First-principles data

Calculations on HgC4N2H4Cl2 (Imma) with HSE06 yield a calculated bandgap of 3.42 eV.

Calculations on Sr3Pa2MgP6 (C2/m) with HSE06 yield a calculated bandgap of 1.44 eV.

Calculations on Rb2MnFeH6 (rubidium manganese iron hydride) (P-3m1, #164) with HSE06 yield a calculated bandgap of 2.97 eV.

With HSE06, we obtain for Tl4TmY3S8 (R-3m) (remark: 4f levels left out) a calculated bandgap of 1.98 eV.

With r2SCAN, we obtain for ordered Mg0.8Zn0.2Pt (P4/mmm, #123) a calculated bandgap of 0.00 eV.

With HSE06, we obtain for In3O4F (Cc, #9) a calculated bandgap of 2.71 eV.

With HSE06, we obtain for ordered Ca4Sb0.5As2.5 (I-4, #82) a calculated bandgap of 0.00 eV.

Calculations on fergusonite dysprosium niobate with HSE06 (remark: 4f levels left out) yield a calculated bandgap of 5.24 eV. Experiment gives it a band gap of 4.9 eV (monoclinic fergusonite, powder, 300 K, diffuse reflectance).